compound; symmetry; case; theory; remark; result; experimental value
MgSnN2; No. 156; (11-20) surface, 3.4 Å thick film; LAK; -; ionisation energy 5.77 eV; -
ZrSiGeO6; No. 3; -; MACE-MPA-0 (machine-learned potential); -; mean atomic volume 18.7 A^3/atom; -
WCu; No. 123; (110) surface, 7.5 Å thick film; PET-OMAD-S (machine-learned potential); -; surface energy γ 2.62 J/m2; -
Sc2InAl2N5; R-3m; neutral Al-on-In antisite, 40-atom cell; DFT-LDA; -; "calculated largest energy gap near the Fermi level 1.220 eV; calculated ε(lowest unoccupied) − ε(highest occupied) 1.220 eV"; -
Co2GeSi; No. 4; -; MACE-MPA-0 (machine-learned potential); -; heat of formation -0.39 eV/atom; -
PdTeSe; No. 156; (11-20) surface, 3.9 Å thick film; GGA-PBEsol; -; electron affinity χ 4.18 eV; -
GeSiCSn; No. 156; -; PBE+D3(BJ); doubtful: it includes the strain energy of another functional's geometry; heat of formation 0.37 eV/atom; -
Y2ClF; No. 160; (11-20) surface, 3.7 Å thick film; PET-MAD-S 1.6 (machine-learned potential); -; surface energy γ 0.75 J/m2; -
AlGa3As4; No. 8; (010) surface, 4.0 Å thick film; GGA-PBEsol; doubtful: it includes the strain energy of another functional's geometry; surface energy γ 0.60 J/m2; -
WIr3O8; No. 71; neutral interstitial N, 24 atoms per supercell; GGA-PBE; -; greatest distance moved by any host atom 1.282 Å; -
InS; No. 12; two-dimensional crystal, 2L; GLLB-SC; -; calculated minimum vertical band gap 3.270 eV; bulk InS (orthorhombic, Pnnm): smallest direct gap = 2.58 eV (single crystal, 10 K, optical absorption)
WMo2Si6; No. 21; -; GGA-PBEsol; -; "a-axis length 4.579 Å; lattice parameter b 7.925 Å; c 6.581 Å; ρ_calc 7.568 g/cm³; average distance from each atom to its closest neighbor 2.553 Å; minimum interatomic distance 2.543 Å"; -